vdW-DF-cx predicts that InBNSb (space group P-6m2) (remark: without LO-TO splitting) has a highest zone-center phonon of 761 cm-1. GGA-PBEsol predicts that Cu2Na2SeTe (space group P4mm, #99) (remark: without LO-TO splitting) has a highest zone-center phonon of 181 cm-1. Experiment gives Si0.5Ge0.5 (diamond-type random alloy, Fd-3m) a highest zone-centre phonon of 490 cm⁻¹ (film, 300 K, Raman scattering). GGA-PBE predicts that SiGe (space group Pmm2, #25) (+1.6% biaxial strain in the (001) plane) (remark: without LO-TO splitting) has a highest zone-center phonon of 446 cm-1. LDA gives WHfC2 (space group R-3m, #166) (remark: without LO-TO splitting) a highest zone-center phonon of 716 cm-1. GGA-PBEsol gives YSc2InN4 (space group R-3m) (-1.2% uniaxial strain along [0001]) (remark: without LO-TO splitting) a highest zone-center phonon of 613 cm-1. MACE-MPA-0+D3(BJ) (machine-learned potential) predicts that Hf3Ag2La2O10 (space group I4/mmm, #139) (remark: without LO-TO splitting) has a highest zone-center phonon of 756 cm-1. LDA predicts that ScKO2 (space group R-3m, #166) (+3% uniaxial strain along [1-100]) (remark: without LO-TO splitting) has a highest zone-center phonon of 531 cm-1. PET-MAD-S 1.6 (machine-learned potential) predicts that CdMgSe2 (space group P3m1, #156) (on the lattice of MgCdS2) (remark: without LO-TO splitting) has a highest zone-center phonon of 336 cm-1.